Calculated properties

Compound	Space group	Theory	Remark	ΔE_f [eV/atom]	expt.
ordered Hf0.8Ti0.2S2	C2/m, No. 12	PET-OMAD-S+D3(BJ) (machine-learned potential)	-	-1.66	-
Ni3In	Pm-3m, No. 221	PET-OMat-S (machine-learned potential)	-	-0.05	Ni3In (P63/mmc): formation enthalpy = -47.1 kJ/mol (at 298 K)
Cu4Al3	C2/m, No. 12	DFT-PBEsol	-	-0.16	-
MgInAlO4	R3m, No. 160	DFT-PBEsol	-	-2.50	-
Co2P	P-62m, No. 189	DFT (LDA)	doubtful: it includes the strain energy of another functional's geometry	-0.62	Co2P (Pnma): formation enthalpy = -188 kJ/mol (298 K)
K2NiF4-type Ba2PbO4	-	SevenNet-l3i5 (machine-learned potential)	-	-1.98	-
NbWS2Se2	Pmm2, No. 25	PET-OMAD-S (machine-learned potential)	doubtful: it includes the strain energy of another functional's geometry	-0.88	-
Cu3AlIn2O6	C2/m, No. 12	DFT-r2SCAN	-	-1.62	-